Calculations on neutral P_As in monoclinic Al6P3As2Sb [C2] (cell size N_atoms = 36) with HSE06@PBE yield a calculated largest eigenvalue gap in the neighborhood of the Fermi level of 1.640 eV and a calculated energy separation between the highest filled and lowest empty states of 1.640 eV.
With MACE-MPA-0 (machine-learned potential), we obtain for orthorhombic TiSnGe4Si2O16 [Pmm2] a VRH shear modulus G of 131.1 GPa, a Hill Young's modulus EH of 326.6 GPa, a max. Γ phonon freq. (computed cell) of 852.6 cm⁻¹, an alloy formation enthalpy from the Pmmn parent compounds SnGe2SiO8 and TiGe2SiO8 of 2.542 meV per atom, a Hill-averaged Poisson ratio of 0.246 and an aggregate compressional wave velocity VP of 8.432 km/s.
With PET-OMAD-S (machine-learned potential), we obtain for rhombohedral ZnAl3C3 [R3m] a formation energy of 0.20 eV atom⁻¹.
With GGA-PBEsol, we obtain for neutral V_Nb in monoclinic Ta3Nb2C5 [C2/m] (cell size N_atoms = 30) an average outward displacement of the defect's nearest neighbors of 0.033 Å and a greatest distance moved by any host atom of 0.099 Å.
With r²SCAN, we obtain for neutral V_W in a sheet of TaNbW2S8 (cell size N_atoms = 36) an E_vac − EF of 6.14 eV.
With GGA-PBEsol, we obtain for a (010)-oriented ZrGa2-type TiAl2 surface (18.2 Å thick layer) (remark: doubtful: it includes the strain energy of another functional's geometry) an E_surf of 1.74 J/m².
Calculations on ThOS [P4/nmm] with HSE yield a calculated minimum vertical band gap of 2.071 eV. In the lab, it shows an optical gap of 2.22 eV (at an unstated temperature, by optical absorption, on a single crystal).
With GGA-PBEsol, we obtain for a neutral Al vacancy in Sc3AlN4 [C2/m] (32-atom cell) (remark: doubtful: the moment doesn't fit the electron count, so bands are partly filled on this k-mesh) a net spin magnetisation per cell of 1.199 μB and a largest local magnetic moment (spin contribution) of 0.127 μB.
Calculations on orthorhombic ScTa3Re2 [Imm2] with PET-OMAD-S (machine-learned potential) yield a VRH shear modulus G of 68.78 GPa, a Hill Young's modulus EH of 185.4 GPa and a max. Γ phonon freq. (computed cell) of 272.9 cm⁻¹.
Calculations on a (11-20)-oriented rhombohedral Al2CS surface [R3m] (6.9 Å thick layer) with HSE06@PBE yield an E_vac − E_CBM of 3.39 eV.
With r²SCAN, we obtain for neutral P_B (next to 5 B and 1 P) in rhombohedral B6P [R-3m] (cell size N_atoms = 28) an average outward displacement of the defect's nearest neighbors of 0.113 Å and a greatest distance moved by any host atom of 0.367 Å.
Calculations on orthorhombic Ti2Pd3 [Cmcm] with MEAM (force field) yield a mean atomic volume of 15.3 A^3/atom. Experimentally, Ti2Pd3 (Cmcm) has a volume of 15.33 Å³/atom (diffraction).
With r²SCAN, we obtain for the (0001) surface of omega-Zr [P6/mmm] (8.3 Å film) an electronic density of states near the Fermi level (within about 0.2 eV) of 1.366 states/eV per atom.
With DFT-LDA, we obtain for Cl_S (site 1 of 2) in trigonal Mo4S2Se5Te [P3m1] (1 out of 6) (remark: doubtful: it includes the strain energy of another functional's geometry) a substitution energy E_sub of 0.99 eV.
With GGA-PBE, we obtain for a (100)-oriented surface of white tin (Sn) (11.9 Å thick layer) an average nearest-neighbor distance ⟨dNN⟩ of 3.006 Å, a distance between the top and bottom atomic planes of the slab of 8.999 Å and a smallest interatomic separation of 3.006 Å.
Calculations on a (11-20)-oriented trigonal MgZn3O4 surface [P3m1] (4.9 Å thick layer) with HSE06@PBE yield an E_vac − E_CBM of 3.66 eV.
With LAK, we obtain for a (010)-oriented monoclinic MgV2O6 surface [C2/m] (6.9 Å thick layer) an E_vac − E_CBM of 4.73 eV.
Calculations on a (001) film of WNbSi4 (about 12 Å thick) with WC yield an E_vac − EF of 4.24 eV.
With HSE06@PBE, we obtain for AgBiS2 [R-3m] a calculated largest eigenvalue gap in the neighborhood of the Fermi level of 1.215 eV and a calculated energy separation between the highest filled and lowest empty states of 1.215 eV. Experimentally, AgBiS2 (alloy, Fm-3m) has a band gap of 0.98 eV (295 K, UV-Vis-NIR absorption).
Calculations on a (001)-oriented monoclinic NaSb surface [P21/c] (5.6 Å thick layer) with GGA-PBE yield an ionization potential of 3.63 eV.
Calculations on Si_As in orthorhombic Al4P2AsSb [Pmm2] (1 out of 4) with rSCAN yield a calculated largest eigenvalue gap in the neighborhood of the Fermi level of 0.641 eV and a calculated energy separation between the highest filled and lowest empty states of 0.000 eV.
With DFT-LDA, we obtain for the (11-20) surface of InGaAl2N4 [P3m1] (6.5 Å film) an ionization potential of 5.90 eV.
Calculations on B20 NiSi [P213] with MACE-MPA-0 (machine-learned potential) yield a mean atomic volume of 11.2 A^3/atom. Measurements on NiSi (Pnma) find a volume of 12.09 Å³/atom (diffraction).
With GGA-PBE, we obtain for orthorhombic In5N4As [Imm2] a formation energy of 0.15 eV atom⁻¹.